DFT results

| formula | space group | functional | remark | result | experiment |
|---|---|---|---|---|---|
| hexagonal Cs2Fe2O3Se | P-6m2 | DFT (r2SCAN) | - | maximum on-site magnetic moment 3.39 Bohr magnetons; μ_0M 0.00 T; energy by which FM order is favored over the best competing order -541.7 meV per magnetic atom | - |
| triclinic LiCr2F6 | P1 | r²SCAN+U | - | maximum on-site magnetic moment 3.13 Bohr magnetons; μ_0M 0.77 T; energy by which FM order is favored over the best competing order 2 meV per magnetic atom | - |
| Ca2VO4 | Cmce | r²SCAN+U+rVV10 | - | maximum on-site magnetic moment 0.76 Bohr magnetons; μ_0M 0.00 T; energy by which FM order is favored over the best competing order -1 meV per magnetic atom | - |
| orthorhombic KFeO2 (potassium ferrite) | Pbca | r²SCAN+U | - | maximum on-site magnetic moment 3.68 Bohr magnetons; μ_0M 0.00 T; energy by which FM order is favored over the best competing order -312 meV per magnetic atom | ordered moment = 3.91 μB (for Fe) |
| rhombohedral ZnFe3O6 | R3 | r²SCAN+U | the magnetic order is undecided | maximum on-site magnetic moment 3.91 Bohr magnetons; μ_0M 0.12 T; energy by which FM order is favored over the best competing order -157 meV per magnetic atom | - |
| AgCr2Se3Br | R-3m | DFT (PBE) | - | maximum on-site magnetic moment 2.90 Bohr magnetons; μ_0M 0.44 T; modulus of the electron spin polarization P(E_F) 98 %; energy by which FM order is favored over the best competing order 22 meV per magnetic atom | - |
| cubic Cu3CdFe4O12 | Im-3 | DFT (r2SCAN) | - | maximum on-site magnetic moment 3.14 Bohr magnetons; μ_0M 0.80 T; modulus of the electron spin polarization P(E_F) 74 %; energy by which FM order is favored over the best competing order 51 meV per magnetic atom | - |
| monoclinic Cs5CoCl4F4 | Pm | DFT (r2SCAN) | - | maximum on-site magnetic moment 2.97 Bohr magnetons; μ_0M 0.00 T; energy by which FM order is favored over the best competing order -63 meV per magnetic atom | - |
| spinel LiCoNbO4 | - | r²SCAN+U | - | maximum on-site magnetic moment 2.51 Bohr magnetons; μ_0M 0.00 T; energy by which FM order is favored over the best competing order -6 meV per magnetic atom | - |
| MnAlF5 | Cmcm | DFT (r2SCAN) | - | maximum on-site magnetic moment 4.15 Bohr magnetons; μ_0M 0.00 T; energy by which FM order is favored over the best competing order -3 meV per magnetic atom | MnAlF5 (phase not stated): ordered moment = 4.05 μB (for Mn, 1.2 K) |
| Ca2Ru3Rh3B4 | P6/mmm | DFT (r2SCAN) | the magnetic order is undecided | maximum on-site magnetic moment 0.34 Bohr magnetons; μ_0M 0.09 T; modulus of the electron spin polarization P(E_F) 50 %; energy by which FM order is favored over the best competing order 4 meV per magnetic atom | - |
| tetragonal Cs4VP2F2 | I4/mmm | DFT (r2SCAN) | the magnetic order is undecided | maximum on-site magnetic moment 1.11 Bohr magnetons; μ_0M 0.04 T; modulus of the electron spin polarization P(E_F) 100 %; energy by which FM order is favored over the best competing order 0.0 meV per magnetic atom | - |
| Mn2CrHf2N5 | R-3m | r²SCAN+rVV10 | - | maximum on-site magnetic moment 3.57 Bohr magnetons; μ_0M 0.00 T; energy by which FM order is favored over the best competing order -366 meV per magnetic atom | - |
| SrCaNp2O8 | C2/m | DFT (r2SCAN) | the magnetic order is undecided | maximum on-site magnetic moment 0.96 Bohr magnetons; μ_0M 0.00 T; energy by which FM order is favored over the best competing order 0.0 meV per magnetic atom | - |
| monoclinic SrFe2TeF4 | C2 | r²SCAN+U | - | maximum on-site magnetic moment 3.38 Bohr magnetons; μ_0M 0.00 T; energy by which FM order is favored over the best competing order -35 meV per magnetic atom | - |
| orthorhombic CsFe2AuO5 | Pmma | r²SCAN+U | - | maximum on-site magnetic moment 3.59 Bohr magnetons; μ_0M 0.00 T; energy by which FM order is favored over the best competing order -336 meV per magnetic atom | - |
| CrAsO4 | Cmcm | DFT (r2SCAN) | - | maximum on-site magnetic moment 2.38 Bohr magnetons; μ_0M 0.00 T; energy by which FM order is favored over the best competing order -11 meV per magnetic atom | - |
| LiMn2AsO6 | R3 | r²SCAN+U | - | maximum on-site magnetic moment 4.13 Bohr magnetons; μ_0M 0.23 T; energy by which FM order is favored over the best competing order -26 meV per magnetic atom | - |
| rhombohedral BaMn2O5 | R-3m | r²SCAN+U | - | maximum on-site magnetic moment 2.69 Bohr magnetons; μ_0M 0.34 T; energy by which FM order is favored over the best competing order -59 meV per magnetic atom | - |
| MgNiO2 | P4/mmm | r²SCAN+U+rVV10 | - | maximum on-site magnetic moment 1.65 Bohr magnetons; μ_0M 0.00 T; energy by which FM order is favored over the best competing order -132 meV per magnetic atom | - |
| monoclinic bismuth manganite | C2/c | DFT (r2SCAN) | - | maximum on-site magnetic moment 3.81 Bohr magnetons; μ_0M 0.76 T; modulus of the electron spin polarization P(E_F) 100 %; energy by which FM order is favored over the best competing order 52 meV per magnetic atom | saturation moment per atom = 0.72 μB (monoclinic perovskite); BiMnO3 (monoclinic perovskite, C2): ordered moment = 3.2 μB (for Mn, 20 K, neutron powder diffraction) |
| hexagonal FeCoAs | P-62m | DFT (r2SCAN) | - | maximum on-site magnetic moment 2.81 Bohr magnetons; μ_0M 0.00 T; modulus of the electron spin polarization P(E_F) 0.0 %; energy by which FM order is favored over the best competing order -7.1 meV per magnetic atom | - |
| CoTeO2F2 | I41md | DFT (r2SCAN) | - | maximum on-site magnetic moment 2.58 Bohr magnetons; μ_0M 0.00 T; energy by which FM order is favored over the best competing order -21 meV per magnetic atom | - |
| cubic Sc2Ti2As3 | I2_13 | DFT (r2SCAN) | - | maximum on-site magnetic moment 0.10 Bohr magnetons; μ_0M 0.02 T; modulus of the electron spin polarization P(E_F) 21 % | - |